Q: What does DFT (PBEsol) give for InRh3 (Pmmn)?
A: The volume is 14.9 Å³ per atom.

Task: estimate the r²SCAN+rVV10 result for SnFeMn2 (F-43m).
Answer: volume 14.7 Å³ per atom

Q: What does r²SCAN+rVV10 give for LaCoC (P21/c)?
A: The volume is 15.4 Å³ per atom.

Q: What does DFT (r2SCAN) give for ZrTi2MoGe2 (P4mm)?
A: The volume is 16.6 Å³ per atom.

Task: estimate the DFT (r2SCAN) result for Zr6C3N2 (C2/m).
Answer: volume 13.9 Å³ per atom

Task: estimate the hybrid DFT (HSE06) result for InAu2IrSc4 (C2/m).
Answer: volume 19.5 Å³ per atom

Task: estimate the rev-vdW-DF2 result for Y4O2I3Br (Cm).
Answer: volume 28.0 Å³ per atom

Q: What does DFT (PBEsol) give for Sc4LiAg3Se8 (I-4)?
A: The volume is 20.8 Å³ per atom.

Q: What does PET-OMAD-S (machine-learned potential) give for Ca5Pd2 (C2/c)?
A: The volume is 28.8 Å³ per atom.

Task: estimate the OFR2 result for PbTaNbV2O11 (R3m).
Answer: volume 15.1 Å³ per atom

Q: What does BEEF-vdW give for GaNb2B (P6_3/mmc)?
A: The volume is 15.3 Å³ per atom.

Task: estimate the DFT (PBEsol) result for Hf3La4 (I4/mmm).
Answer: volume 27.8 Å³ per atom

Task: estimate the PET-OMat-S (machine-learned potential) result for CdSrBaAs2 (Cmc2_1).
Answer: volume 31.3 Å³ per atom

Task: estimate the SevenNet-l3i5 (machine-learned potential) result for Sc4SbTe3 (I4/mmm).
Answer: volume 25.4 Å³ per atom

Q: What does DFT (r2SCAN) give for YCaNa3S4 (P-43m)?
A: The volume is 27.2 Å³ per atom.

Q: What does DFT (PBEsol) give for L12 Rh3Nb?
A: The volume is 14.2 Å³ per atom.
When Rh3Nb (Pm-3m) is measured, the volume is 14.34 Å³/atom (diffraction).

Task: estimate the SevenNet-l3i5 (machine-learned potential) result for Ir3Si (I4/mcm).
Answer: volume 14.0 Å³ per atom

Task: estimate the r²SCAN+SOC result for Nb4TiC4 (I4/m).
Answer: volume 12.3 Å³ per atom

Task: estimate the DFT (PBEsol) result for PbSnTi6 (Amm2).
Answer: volume 17.6 Å³ per atom

Q: What does DFT (PBEsol) give for RhFe2Ti (F-43m)?
A: The volume is 12.7 Å³ per atom.

Task: estimate the hybrid DFT (HSE06) result for CdHg2Zn2Te5 (I-4m2).
Answer: volume 32.7 Å³ per atom

Task: estimate the hybrid DFT (HSE06) result for TlAl3Au4Ti4 (P-43m).
Answer: volume 19.1 Å³ per atom

Q: What does SevenNet-l3i5 (machine-learned potential) give for TiBaAs2O8 (P-3)?
A: The volume is 15.2 Å³ per atom.

Task: estimate the MS1 result for SrO3 (Aea2).
Answer: volume 14.8 Å³ per atom

Task: estimate the r²SCAN+rVV10 result for Sn2Te3 (R-3m).
Answer: volume 31.7 Å³ per atom

Q: What does DFT (r2SCAN) give for TaNbN (P21/m)?
A: The volume is 13.6 Å³ per atom.

Q: What does DFT (PBEsol) give for In2Al3NAs3Sb (Cm)?
A: The volume is 22.5 Å³ per atom.

Task: estimate the DFT (PBEsol) result for HgTlLiTe2 (C2/m).
Answer: volume 29.7 Å³ per atom

Task: estimate the DFT (r2SCAN) result for PtPd3Nb4Ge4 (Pm).
Answer: volume 15.9 Å³ per atom

Task: estimate the DFT (PBEsol) result for Na2CsF3 (Immm).
Answer: volume 17.3 Å³ per atom

Task: estimate the DFT (PBEsol) result for Mg3Y4Ag (P4/mmm).
Answer: volume 25.5 Å³ per atom

Task: estimate the DFT (PBEsol) result for Ru2MoSi (P4/mmm).
Answer: volume 13.3 Å³ per atom